Calculated properties

With QSGW with the vertex, we obtain for tetragonal NaAgF₄ (sodium silver fluoride) in I4/mcm, tetragonal a QP energy gap at the vertex-corrected QSGW level of 6.11 eV and a minimum vertical gap E_g,dir at the vertex-corrected QSGW level of 6.23 eV.
With r2SCAN, we obtain for trigonal Ce₂N₂Se in P3̄m1, trigonal a rigidity modulus of 58.5 GPa and an E of 150 GPa.
With r2SCAN, we obtain for monoclinic LiAc₂OsO₆ (lithium actinium osmium oxide) in P2₁/c, monoclinic an enthalpy of formation of -2.72 eV/atom.
Calculations on rhombohedral BaMgTi₂O₆ (barium magnesium titanium oxide) in R3, rhombohedral with r2SCAN yield a cell volume per atom of 12.0 Å³/atom.
With r2SCAN, we obtain for cubic Cs₁₃Bi₃F₄ (cesium bismuth fluoride) in Im3̄m, cubic a cell volume per atom of 43.6 Å³/atom.
With HSE06, we obtain for AgTaO3 in Cmcm a theoretical E_g^dir of 3.68 eV.
Calculations on cubic LuPd₃ intermetallic in Pm3̄m, cubic with PBE yield a cell volume per atom of 17.1 Å³/atom. As measured, it has a volume of 16.43 Å³/atom (diffraction).
Calculations on rhombohedral AgLaO₂ (silver lanthanum oxide) in R3̄m, rhombohedral with PBE yield a total magnetic moment per atom of 0.00 Bohr magnetons per atom.